DFT-PBE gives a neutral Pt monovacancy in Pt₂Si₃ (P6₃/mmc, hexagonal) (30-atom supercell) a D(E) averaged from about 0.4 eV below to about 0.4 eV above EF of 0.258 states/eV per atom.
HSE03 gives a (101̄0)-oriented Pb₃S₂Se surface (P3̄m1, trigonal) (11.0 Å thick film) an electron affinity χ of 3.93 eV.
GFN1-xTB (tight binding) gives a 2D sheet of Mo₂S₅SeW (remark: doubtful: the cell and its end members may not have kept one structure) a mixing enthalpy ΔH_mix with respect to Mo₃SeS₅ and W₃SeS₅ in the same 2D structure of -3.214 meV per atom.
CHGNet 0.3.0 (machine-learned potential) gives merenskyite (PdTe₂) a cell volume per atom of 25.4 Å³/atom. Measurements on it find a volume of 23.90 Å³/atom (113 K, diffraction).